Computed values

L21 Co2FeSi | HISS | mean density of states in a window of roughly ±0.4 eV centred on E_F: 0.107 states/eV per atom | spin polarization P close to the Fermi level: 99.33 % | max. atomic spin moment m_s: 3.373 Bohr magnetons; vs observed: ordered moment = 2.6 μB (L2_1 full Heusler, for Fe, 300 K, XMCD at L2)
AuCu3-type YTl3 (space group Pm-3m) | vdW-DF3-opt1 | mean density of states in a window of roughly ±0.4 eV centred on E_F: 0.491 states/eV per atom
NbPV (space group P31m), neutral Nb_V center, 27-atom supercell | TM | mean density of states in a window of roughly ±0.4 eV centred on E_F: 0.616 states/eV per atom
Y4ZnSe3 (space group I4/mmm), neutral Se vacancy (site 1 of 2), 32-atom cell | vdW-DF | mean density of states in a window of roughly ±0.4 eV centred on E_F: 0.553 states/eV per atom
LaMgPd4Sc2 (space group R-3m), Ta_Sc center, substitution level 1/8 | MS1 | mean density of states in a window of roughly ±0.4 eV centred on E_F: 0.622 states/eV per atom
Al4Co2Sc3 (space group P-6), Ga_Al center (8-fold site), substitution level 1/12 | PBEsol | mean density of states in a window of roughly ±0.4 eV centred on E_F: 0.593 states/eV per atom | spin polarization P close to the Fermi level: -7.34 % | total spin magnetic moment of the cell: 1.308 Bohr magnetons | max. atomic spin moment m_s: 0.519 Bohr magnetons
Ca4Ir4O13S (space group C2), two solute atoms far from each other | LDA | mean density of states in a window of roughly ±0.4 eV centred on E_F: 0.663 states/eV per atom
Cu2VS4, sheet | r2SCAN | mean density of states in a window of roughly ±0.4 eV centred on E_F: 0.525 states/eV per atom | spin polarization P close to the Fermi level: -36.44 % | max. atomic spin moment m_s: 0.180 Bohr magnetons
Pd2W (space group I4/mmm), Mo_W center, dopant: Mo, 11.1% | r2SCAN (remark: doubtful) | mean density of states in a window of roughly ±0.4 eV centred on E_F: 0.656 states/eV per atom
MgSc2Ir (space group Fm-3m) | HSE06 | mean density of states in a window of roughly ±0.4 eV centred on E_F: 0.556 states/eV per atom
In5MgSe8 (space group I-4m2), neutral C_i center, 28-atom supercell | r2SCAN+SOC | mean density of states in a window of roughly ±0.4 eV centred on E_F: 0.098 states/eV per atom
Al4Mo (space group P1) | optB88-vdW | mean density of states in a window of roughly ±0.4 eV centred on E_F: 0.363 states/eV per atom
Ga6LaY2 (space group P-31m) | PBEsol | mean density of states in a window of roughly ±0.4 eV centred on E_F: 0.476 states/eV per atom
CuFePdPt (space group I-4m2), Ni_Pt center, substitution level 1/8 | PBEsol | mean density of states in a window of roughly ±0.4 eV centred on E_F: 0.566 states/eV per atom | spin polarization P close to the Fermi level: -42.45 % | total spin magnetic moment of the cell: 30.82 Bohr magnetons | max. atomic spin moment m_s: 3.170 Bohr magnetons
C3Hf4MoN2 (space group R-3m) | PBEsol | mean density of states in a window of roughly ±0.4 eV centred on E_F: 0.259 states/eV per atom
MnCo2Bi3S6 (space group C2/m) | HSE06 | mean density of states in a window of roughly ±0.4 eV centred on E_F: 0.204 states/eV per atom | spin polarization P close to the Fermi level: 37.47 % | max. atomic spin moment m_s: 4.031 Bohr magnetons
HfSi2Ti2 (space group P4/mbm), neutral Hf_Ti center, 30-atom supercell | HSE06 | mean density of states in a window of roughly ±0.4 eV centred on E_F: 0.521 states/eV per atom
Nb2VWC3 (space group R3m), neutral V vacancy, 28-atom cell | HSE03 | mean density of states in a window of roughly ±0.4 eV centred on E_F: 0.366 states/eV per atom
Au7Ga4Y3 (space group P-1) | r2SCAN+D3(BJ) | mean density of states in a window of roughly ±0.4 eV centred on E_F: 0.445 states/eV per atom
HfSe2TaTe2 (space group P-1), neutral Se_Te center (next to 1 Hf and 2 Ta), 24-atom supercell | r2SCAN+D3(BJ) | mean density of states in a window of roughly ±0.4 eV centred on E_F: 0.435 states/eV per atom
AlNi2Y2 (space group Immm) | PBEsol | mean density of states in a window of roughly ±0.4 eV centred on E_F: 0.796 states/eV per atom
CuPt14Ta (space group P4/mmm) | r2SCAN+SOC | mean density of states in a window of roughly ±0.4 eV centred on E_F: 0.965 states/eV per atom
La2P4Pt3Ru (space group P-4m2) | OFR2 | mean density of states in a window of roughly ±0.4 eV centred on E_F: 0.478 states/eV per atom
HfN6Nb2Ta3 (space group P3m1), neutral N_i center, 48-atom supercell | HSE06 | mean density of states in a window of roughly ±0.4 eV centred on E_F: 0.160 states/eV per atom
Al3Ge2RuZr3 (space group P31m) | BEEF-vdW | mean density of states in a window of roughly ±0.4 eV centred on E_F: 0.555 states/eV per atom
Mn3Ni8Sc (space group P3m1), Fe_Mn center (next to 3 Mn, 12 Ni and 1 Sc), substitution level 1/9 | PBEsol | mean density of states in a window of roughly ±0.4 eV centred on E_F: 0.969 states/eV per atom | spin polarization P close to the Fermi level: -37.93 % | total spin magnetic moment of the cell: 42.3 Bohr magnetons | max. atomic spin moment m_s: 3.649 Bohr magnetons
FeRu2Ti3 (space group P4/mmm), Mn_Ru center, dopant: Mn, 12.5% | r2SCAN (remark: doubtful: the average over energy may be far from the value at the Fermi level itself, and can even change the other way) | mean density of states in a window of roughly ±0.4 eV centred on E_F: 0.280 states/eV per atom
AgAuScY (space group F-43m) | optPBE-vdW | mean density of states in a window of roughly ±0.4 eV centred on E_F: 0.923 states/eV per atom
MoNTa (space group P4/nmm), As_N center, dopant: As, 6.25% | PBEsol | mean density of states in a window of roughly ±0.4 eV centred on E_F: 0.288 states/eV per atom
RuAsO4 (space group I41md), H substituting for O (next to 2 As and 1 Ru), 1 in 16 | HISS | mean density of states in a window of roughly ±0.4 eV centred on E_F: 0.146 states/eV per atom
N3Ti2W2 (space group I4/mmm), neutral W_i center, 35-atom supercell | HISS | mean density of states in a window of roughly ±0.4 eV centred on E_F: 0.301 states/eV per atom
Ca2Cu3O5 (space group Cmmm), Y substituting for Ca, 1 in 8 | PBEsol | mean density of states in a window of roughly ±0.4 eV centred on E_F: 0.245 states/eV per atom